First-principles data

According to PBE, V₂WTa [Fm3̄m, #225] has a density of states within about 0.2 eV of the Fermi energy of 1.302 states/eV per atom, an average v_F of 4.626 10⁵ m/s, a polycrystalline shear modulus in the Voigt-Reuss-Hill approximation of 56.47 GPa, a Hill-averaged Young's modulus of 155.7 GPa, a C11 of 313.4 GPa and a C12 of 164.6 GPa.

At the MACE-MPA-0 (machine-learned potential) level, In5N2P3 [Imm2] (-2.25% uniaxial strain along [100]) shows a strain energy of 2.942 meV/atom and a uniaxial stress σ (positive in tension) of -1.933 GPa.

In the lab, unstrained HfO2 (monoclinic, P21/c) shows a smallest direct gap of 5.61 eV (powder, 300 K, diffuse reflectance). At the HSE06@PBE level, monoclinic HfO2 [P21/c] (+2% uniaxial strain along [010], other dimensions held) shows a theoretical direct band gap of 5.895 eV.

According to PBEsol, a two-dimensional structure of TaMoO₄ (+1.5% biaxial strain in its plane) has a theoretical band-gap energy of 0.00 eV.

According to PBEsol, In₂AlAs₃ [Imm2, #44] has a calculated density of 5.081 g/cm^3, an average nearest-neighbor distance of 2.514 Å, an a-axis lattice constant of 4.201 Å, a b lattice parameter of 12.60 Å, a c-axis lattice parameter of 5.945 Å and a mean bond length between the Al site and its 4 nearest neighbours of 2.471 Å.

According to LDA, HfTa2Nb2C5 [Imm2] (remark: doubtful: it includes the strain energy of another functional's geometry) has a formation energy of -0.73 eV per atom.

According to MACE-MPA-0 (machine-learned potential), PtPd₂NiSi₄ [Pm, #6] (-1% biaxial strain in the (001) plane) has a volume per atom of 14.1 Å³ per atom.

According to HSE06@PBE, B6N5P [Cm] (+1% biaxial strain in the (010) plane) has a theoretical direct band gap of 3.013 eV.

At the r2SCAN+rVV10 level, AgIn [R3̄m, #166] shows a density of states within about 0.2 eV of the Fermi energy of 0.315 states/eV per atom.

At the WC level, HfZrO₄ [Cmmm, #65] (+3% uniaxial strain along [100], other dimensions held) shows a strain energy of 14.64 meV/atom and a uniaxial stress σ (positive in tension) of 12.00 GPa.

According to PBEsol, Cd3Zn3STe5 [Cm] (-0.5% biaxial strain in the (001) plane) has an a-axis lattice constant of 22.52 Å, a b lattice parameter of 4.300 Å, a c-axis lattice parameter of 7.198 Å, a calculated density of 5.733 g/cm^3, an average nearest-neighbor distance of 2.586 Å and a shortest S nearest-neighbour distance of 2.442 Å.

Measurements on SrTiO3 (Pm-3m) at ambient pressure find a band gap of 3.2 eV (powder, photoelectrochemical photocurrent spectrum). At the PBE0 level, cubic SrTiO₃ [Pm3̄m, #221] (at 2 GPa) shows a theoretical band-gap energy of 4.04 eV.

At the LDA level, VNbCSi [R3m] shows a formation energy of -0.48 eV per atom.

According to PBEsol, SnSb₂O₆ [R3, #146] (R3 order with 80% unlike pairs) has a volume per atom of 15.0 Å³ per atom.

In experiments on unstrained InS (β, orthorhombic, Pnnm), the band gap is 2.07 eV (indirect). At the HSE06 level, InS [I4/mcm, #140] (+2.25% uniaxial strain along [110]) shows a theoretical band-gap energy of 0.74 eV.

According to PBE, LiCuO [I4/mmm, #139] has a theoretical band-gap energy of 1.47 eV.

At the PBE0@PBE level, CdZn₃S₃Se [Cm, #8] (+1.6% biaxial strain in the (001) plane, other dimensions held) shows a theoretical direct band gap of 3.071 eV.

At the PBEsol level, Ga₅P₄As [R3m, #160] (at 0.5 GPa) shows an a-axis lattice constant of 3.872 Å, a c-axis lattice parameter of 47.41 Å, a calculated density of 4.430 g/cm^3, an average nearest-neighbor distance of 2.359 Å, a shortest As nearest-neighbour distance of 2.400 Å and a maximum distance from As to its first-shell neighbors of 2.439 Å.

At the PBE level, Si₃Ge₃N₈ [Pm, #6] (-1.2% biaxial strain in the (001) plane) shows a m_e* of 0.38 m_e.

According to PBEsol, NaBiZr₂O₆ [P4/mmm, #123] has a m_e* of 0.41 m_e.

At the rev-vdW-DF2 level, ZrSSe [P3m1] shows a formation energy of -1.57 eV per atom.

At the PBEsol level, a two-dimensional structure of ZrS₂ (-1.5% biaxial strain in its plane) (remark: without LO-TO splitting) shows a highest optical phonon frequency at Γ of 363 cm^-1.

At the LDA level, YMoSe₃ [P3m1, #156] (+2.4% biaxial strain in the (0001) plane) shows a density of states within about 0.2 eV of the Fermi energy of 0.734 states/eV per atom, a degree of spin polarisation around E_F of -10.48 % and a maximum local spin moment of 1.124 Bohr magnetons.

According to r2SCAN+rVV10, Si₃Ge₂Sn [P3m1, #156] (remark: doubtful: it includes the strain energy of another functional's geometry) has a formation energy of 0.10 eV per atom.